First-principles data

Q: What does HSE give for orthorhombic Y$_{2}$TiO$_{5}$ in Pnma?
A: The magnetic moment per atom is 0.0 μB per atom.

Q: What does r2SCAN+rVV10 give for CuGe$_{6}$Te$_{7}$ in R3?
A: The ρ$_{calc}$ is 6.15 g/cm^3, the energy above the lowest-energy combination of other phases is 59 meV atom⁻¹, the E$_{coh}$ per atom is 3.29 eV atom⁻¹ and the DOS at E$_{F}$ is 0.37 per eV per atom.

Task: estimate the r²SCAN result for D024 HfPd$_{3}$ in P6$_{3}$/mmc.
Answer: cell volume per atom 16 Å³/atom
Experimentally, it has a volume of 15.57 Å³/atom (diffraction).

Q: What does r²SCAN give for HfGa$_{2}$Al in I4/mmm?
A: The B$_{0}$ is 112 GPa.

Task: estimate the G0W0 from r2SCAN (with r2SCAN's spin-orbit coupling added) result for Li$_{2}$Ca$_{2}$MgSn$_{2}$Te$_{6}$ in R$\bar{3}$m.
Answer: calculated smallest direct gap from G0W0 with spin-orbit coupling 1.55 eV and calculated minimum direct gap minus fundamental gap from G0W0 with spin-orbit coupling 0.08 eV

Task: estimate the r²SCAN result for Sc$_{8}$ThN$_{9}$ in P$\bar{3}$m1.
Answer: surface energy γ of the lowest-energy face in its most stable termination 1.15 J/m²

Q: What does an optimally tuned hybrid with spin-orbit coupling give for Ga$_{5}$V$_{4}$O$_{16}$(PO$_{4}$)·H$_{2}$O in P1?
A: The calculated energy gap is 6.3 eV.

Q: What does r2SCAN+rVV10 give for the (111) face of TlInCl$_{2}$ in Amm2?
A: The specific surface energy is 0.2 J/m².

Q: What does r²SCAN give for the (001) face of SmOs$_{2}$Si$_{2}$ in I4/mmm?
A: The specific surface energy is 1.6 J/m².

Task: estimate the G0W0 with spin-orbit coupling result for Be$_{7}$H$_{4}$Te$_{5}$ in P3.
Answer: calculated energy gap 3.2 eV

Q: What does r²SCAN give for the (110) face of full-Heusler Fe$_{2}$TiSi (NM calculation)?
A: The work function Φ is 4.4 eV.

Task: estimate the r²SCAN result for Mg$_{2}$PCl in I$\bar{4}$2d.
Answer: cell volume per atom 25 Å³/atom

Task: estimate the r2SCAN+rVV10 result for B$_{3}$ON$_{2}$F in Pnma.
Answer: cell volume per atom 10 Å³/atom

Task: estimate the r2SCAN+rVV10, against HSE06's band edges result for a H interstitial in ordered AlSb$_{0.5}$As$_{0.5}$ in I$\bar{4}$2d.
Answer: donor transition level below the conduction band minimum 1.15 eV, acceptor ionisation energy (E$_{A}$ − E$_{V}$) 0.68 eV, ionization energy of the deepest defect level, measured from the nearer band edge 0.68 eV and ΔE$_{form}$(H_i, q = +1) at the VBM 1.17 eV

Task: estimate the r²SCAN result for Co$_{2}$Ge in Pnma.
Answer: B$_{0}$ 201 GPa

Task: estimate the HSEsol result for ZnSi(BO3)2 in R-3.
Answer: formation energy per atom -2.5 eV atom⁻¹

Task: estimate the r2SCAN with the RPA's correction result for LiRhZn2 in Fm-3m.
Answer: RPA-corrected mean E$_{vac}$ for a set of vacancies 1.18 eV

Q: What does r²SCAN give for Hf2Zr6C7 in Fm-3m?
A: The weighted surface energy γ̄ (Wulff shape) is 1.76 J/m², the area fraction of the dominant facet family in the Wulff shape is 100 %, the Wulff shape flatness is 1, the Wulff shape elongation is 1, the sphericity of the equilibrium crystal shape is 0.81 and the E$_{f}$ of a 5 nm nanoparticle is -0.750 eV atom⁻¹.

Q: What does r2SCAN, against HSE06's band edges give for an O-site vacancy in ordered BaHf$_{0.5}$Ti$_{0.5}$O$_{3}$ in Fm$\bar{3}$m?
A: The oxygen vacancy donor level below the conduction band minimum is 0.02 eV and the ionization energy of the deepest defect level, measured from the nearer band edge is 0.73 eV.

Task: estimate the r²SCAN result for CsSnF$_{3}$ in Pm$\bar{3}$m.
Answer: formation energy per atom -2.6 eV atom⁻¹

Task: estimate the DD-r2SCANH with spin-orbit coupling result for PbScIn$_{9}$Hf(BO$_{3}$)$_{12}$ in P3.
Answer: DD-r2SCANH minimum direct gap minus fundamental gap 0.21 eV

Task: estimate the r2SCAN+rVV10 result for LiInOF$_{2}$ in Pnma.
Answer: shear modulus G 30 GPa and Young's modulus of elasticity 79 GPa

Q: What does r²SCAN give for LiZr3Cd3TlB4 in P3m1?
A: The cell volume per atom is 16 Å³/atom.

Task: estimate the r2SCAN+U result for Li$_{5}$CuCo$_{3}$Si$_{3}$O$_{12}$ in Pc.
Answer: magnetic moment per atom 0.0 μB per atom